Simulation summary

- β-C3N4: r2SCAN meta-GGA B0 429 GPa [measured: bulk modulus 417 GPa (single crystal, single-crystal XRD on decompression)]
- Cs4SiS4 in P42/nmc: r2SCAN meta-GGA B0 18 GPa
- rhombohedral InAsO3 in R3m: r2SCAN meta-GGA B0 89 GPa
- CuPt-ordered In0.5Ga0.5P in R3m: r2SCAN+rVV10 B0 78 GPa
- tetragonal Ba2RhO4 in I4/mmm: r2SCAN meta-GGA B0 119 GPa
- monoclinic BaS2 in C2/c: r2SCAN+rVV10 B0 40 GPa
- monoclinic YB5O9 in P2_1/c: r2SCAN meta-GGA B0 94 GPa
- hexagonal NaAlPH in P6_3mc: r2SCAN meta-GGA B0 44 GPa
- tetragonal Zr5CrSb2 in I4/mcm: r2SCAN meta-GGA B0 110 GPa
- monoclinic Ca2GaGeN in P2_1/m: r2SCAN meta-GGA B0 59 GPa
- orthorhombic CaFe6Ga6 in Immm: r2SCAN meta-GGA B0 111 GPa
- LuSc3Mn4Si4 in Pm: r2SCAN meta-GGA B0 90 GPa
- cubic RbAlO2 in Fd-3m: r2SCAN meta-GGA B0 101 GPa
- triclinic ordered K0.125Na0.875AlSiO4 in P1: r2SCAN meta-GGA B0 45 GPa
- orthorhombic TbRhO3 in Pnma: r2SCAN+U B0 209 GPa
- trigonal BaMg2P2 in P-3m1: r2SCAN+rVV10 B0 56 GPa
- OsVTe3 in P21/m: r2SCAN+rVV10 B0 36 GPa
- rhombohedral Fe6CoGe in R3m: r2SCAN meta-GGA B0 168 GPa
- hexagonal Ca3(BO3)P in P6_3/mmc: r2SCAN meta-GGA B0 72 GPa
- Sr5B4SeO14 in P4/mnc: r2SCAN meta-GGA B0 89 GPa
- cubic PdSbTe in P2_13: DFT (PBEsol) B0 95 GPa
- orthorhombic MgPd8Sn2 in Immm: r2SCAN meta-GGA B0 140 GPa
- Th4PS3 in Pm-3m: r2SCAN meta-GGA B0 121 GPa
- triclinic Ba3SrSb2O9 in P-1: r2SCAN meta-GGA B0 94 GPa
- orthorhombic BaPd2Sn in Pmmn: r2SCAN+rVV10 B0 56 GPa
- MnPdAs in Pnma: r2SCAN meta-GGA B0 116 GPa
- KTaOCl4 in C2: r2SCAN meta-GGA B0 15 GPa
- monoclinic ScV2O6 in Cm: r2SCAN+U B0 139 GPa
- CuAl3As2Se2 in P-4m2: r2SCAN meta-GGA B0 74 GPa
- orthorhombic Ga2GeO5 in Pnnm: r2SCAN meta-GGA B0 132 GPa
- Sr4Pd3Ge in Pmm2: r2SCAN meta-GGA B0 38 GPa
- scheelite-type AgTcO4: r2SCAN meta-GGA B0 50 GPa